First-principles data

HfGe2TiO8 (space group C2/m, no. 12), +2% biaxial strain in (010), no Poisson relaxation
functional: GLLB-SC
directionally averaged hole effective mass (harmonic mean): 2.085 mₑ

Ag2WO4 (space group Fd-3m, no. 227)
functional: DFT (PBEsol)
volume: 14.2 Å^3/atom

CdSr3F8 (space group C2/m, no. 12)
functional: PW91
calculated Eg: 5.09 eV

BaGe (space group Cmcm), on the lattice of BaPb
functional: DFT (PBEsol)
density of states within about 0.2 eV of the Fermi energy: 0.344 states/eV per atom
average electron speed at the Fermi level: 4.282 10⁵ m/s

MgCdS2 (space group R-3m, no. 166), +0.75% biaxial strain parallel to (0001)
functional: PBE0@PBE
calculated Eg: 2.99 eV

CaHBr (space group P4/nmm, no. 129), -1% biaxial strain parallel to (001)
functional: r2SCAN+D3(BJ)
strain energy: 0.918 meV per atom
mean in-plane stress (negative in compression): -0.778 GPa

orthorhombic tridymite (SiO2) (space group C222_1, no. 20), -1.2% strain applied along the [100] axis
functional: DFT (PBE)
remark: without LO-TO splitting
ω_max(Γ): 1220 cm-1
expt.: unstrained SiO2 (rutile (stishovite), P42/mnm): highest zone-centre phonon = 967 cm⁻¹ (Raman scattering)

MnFe4Pd2Ni3 (space group P4mm, no. 99), +2.25% strain applied along the [100] axis
functional: DFT (PBE)
volume: 12.7 Å^3/atom

CdZnSSe (space group P3m1, no. 156)
functional: PET-OMat-S (machine-learned potential)
lowest zone-center optical phonon frequency (negative if imaginary): 48.17 cm-1

PtPdSi (space group P6_3/mmc, no. 194)
functional: optB88-vdW
formation energy from the elements: -0.32 eV atom⁻¹

VRuS4 (space group P2_1/c, no. 14), at 5 gigapascals
functional: DFT (r2SCAN)
highest spin magnetic moment among all atomic sites: 2.359 μB

CoCuAl (space group P3m1, no. 156)
functional: SCAN
density of states within about 0.2 eV of the Fermi energy: 0.462 states/eV per atom
average electron speed at the Fermi level: 4.367 10⁵ m/s
spin polarization around the Fermi energy: -13.30 %
highest spin magnetic moment among all atomic sites: 1.554 μB

WTiSe4 (space group P-6m2)
functional: PBE+D3(BJ)
volume: 20.4 Å^3/atom

TiN, +1.2% biaxial strain parallel to (001)
functional: SevenNet-l3i5 (machine-learned potential)
volume: 9.8 Å^3/atom
expt.: unstrained TiN (Fm-3m): volume = 9.51 Å³/atom (diffraction)

NaMnO2 (space group P-1, no. 2), -1.2% biaxial strain parallel to (001)
functional: PET-OMat-S (machine-learned potential)
strain energy: 2.574 meV per atom
mean in-plane stress (negative in compression): -3.115 GPa

Cd3F2Br4 (space group I4/mmm), +2.4% biaxial strain in the (001) plane
functional: DFT (PBEsol)
mean electronic dielectric constant ε∞: 3.333

Pb2ZrHfO6 (space group Fm-3m, no. 225)
functional: MACE-MPA-0 (machine-learned potential)
remark: without LO-TO splitting
ω_max(Γ): 800 cm-1

HfO2 (space group Pca21), +1% uniaxial strain along [100]
functional: DFT (PBEsol)
volume: 10.9 Å^3/atom
expt.: unstrained HfO2 (P21/c): volume = 11.53 Å³/atom (diffraction)

Cd3ZnCrO6 (space group Cc, no. 9)
functional: PBE+U
highest spin magnetic moment among all atomic sites: 2.170 μB

ScGaN2 (space group P3m1, no. 156), with the lattice vectors of ScAlN2
functional: DFT (PBE)
remark: without LO-TO splitting
ω_max(Γ): 634 cm-1

Sn2SeS3, isolated sheet
functional: HSE06@PBE
E_vac − E_VBM: 7.02 eV

Cs2Rb2Cl3Br (space group P4mm, no. 99), +0.8% biaxial strain parallel to (100)
functional: PBE+D4
volume: 35.6 Å^3/atom

Co6AgNi (space group P-6m2, no. 187)
functional: revTPSS
density of states within about 0.2 eV of the Fermi energy: 0.701 states/eV per atom
spin polarization around the Fermi energy: -60.14 %
highest spin magnetic moment among all atomic sites: 1.757 μB

Tb2BiO2 (space group I4/mmm, no. 139), +3% biaxial strain in (100), no Poisson relaxation
functional: WC
density of states within about 0.2 eV of the Fermi energy: 2.297 states/eV per atom
spin polarization around the Fermi energy: -94.30 %
highest spin magnetic moment among all atomic sites: 5.824 μB